DFT results

As measured, CuInSeS (alloy, I-42d) has a band gap of 1.2 eV. At the DFT-HSE06 level, CuInSeS (Cc) shows a calculated minimum direct band gap of 1.01 eV, a calculated fundamental gap including spin–orbit effects of 0.97 eV and a calculated direct gap Eg,dir with spin-orbit coupling included of 0.97 eV.

At the r2SCAN+rVV10 level, Ga4BiAs3 (P-43m) shows an occupied Bi 6p band centre relative to EF of -2.66 eV, an occupation n_4s per As atom of 1.5, an occupied As 4s band centre relative to EF of -11.29 eV, an occupation n_4p per As atom of 3.6 and an occupied As 4p band centre relative to EF of -3.40 eV.

According to DFT-r2SCAN, ScCr6Si6 (P6/mmm) has an unscreened plasma frequency of 4.09 eV, an rms electron group velocity at EF of 3.92 ×10⁵ m/s, a bulk resistivity × electron mean free path of 12.1 ×10⁻¹⁶ Ω m², a minimum plasma energy ħω_p of 3.55 eV, a maximum Drude plasma frequency of 4.99 eV and a resistivity × MFP along the best axis of 8.39 ×10⁻¹⁶ Ω m².

According to DFT-r2SCAN, CrFeAs (F-43m) has an occupation n_4p per As atom of 4.0 and an occupied As 4p band centre relative to EF of -4.38 eV.

According to DFT-r2SCAN, KBe2AsH2 (Cmcm) has a zz component of the K electric-field-gradient tensor in its principal axis system of 0.48 ×10²¹ V/m², a K quadrupolar asymmetry parameter ηQ of 0.53, a size of the K NMR quadrupolar coupling CQ of 0.703 MHz, a highest ν_NQR(K) of 0.367 MHz, a zz component of the Be electric-field-gradient tensor in its principal axis system of -0.196 ×10²¹ V/m² and a Be quadrupolar asymmetry parameter ηQ of 0.28.

At the DFT-HSE06 level, Y2NiF8 (C2/m) shows a calculated minimum direct band gap of 6.35 eV.

According to DFT-r2SCAN, WFe4Rh (F-43m) has a lightness (L*) of 83, a CIELAB red-green coordinate a* of -1, a b* (CIELAB color) of 5 and a metric chroma C*ab of 5.

According to DFT-r2SCAN, YNb(PO4)2(SO4) (Cc) has a r²SCAN energy gap without spin-orbit interaction of 2.96 eV.

According to DFT-r2SCAN, Ti4Ni3Pd (R-3m) has a μ_Pd of 0.04 Bohr magnetons.

According to DFT-r2SCAN, BaLa5Sn3 (P63/mcm) has a calculated fundamental gap including spin–orbit effects of 0.00 eV.

According to DFT-r2SCAN, Sr3Ag2Al4 (C2/m) has a ⟨q_Bader⟩(Sr) of 1.34 e, a ⟨q_Bader⟩(Ag) of -1.71 e and a ⟨q_Bader⟩(Al) of -0.15 e.

At the DFT-r2SCAN level, AcNiSbH (P3m1) shows a DOS at the Fermi level (SOC included) of 0.45 per eV per atom.